First-principles data

According to SOGGA, Tl2FeSnTe4 in I-42m has a largest spin moment on one atom of 3.218 μB.
At the PBEsol level, Fe5B2 in Cmmm shows a bulk modulus of 238 GPa.
At the LDA level, C12H10Cl2ZnN2O4 in P-1 (remark: doubtful: it includes the strain energy of another functional's geometry) shows an energy of formation of -0.5 eV/atom.
According to r²SCAN, LaAg2BiS4 in P2/m has a mean electron mass of 0.33 m_e.
According to r²SCAN, SnCd2STe2 in P-3m1 has a volume of 27 Å³/atom.
Measurements on UNi2 (P63/mmc) find a volume of 14.69 Å³/atom (diffraction). At the PBEsol level, UNi2 in Cmcm shows a volume of 15 Å³/atom.
According to r²SCAN+rVV10, Mo2VReS8 in Imm2 has a calculated band gap of 0.6 eV.
According to PBEsol, RuCo2Pt5Ni2 in P2/m has a lowest optical phonon at the zone centre (negative if imaginary) of 58.16 cm⁻¹.
At the WC level, Al4InP2Sb3 in Imm2 shows a mean electron mass of 0.38 m_e.
According to r²SCAN, HfTi3O8 in P422 has a volume of 10 Å³/atom.
At the vdW-DF2 level, Ga5Al2P3Sb4 in R3m (+2% (0001) biaxial strain) shows a volume of 29 Å³/atom.
At the vdW-DF3-opt1 level, ScBi2Se4 in R-3m shows a density of states within about 0.2 eV of the Fermi level of 0.403 states/eV per atom.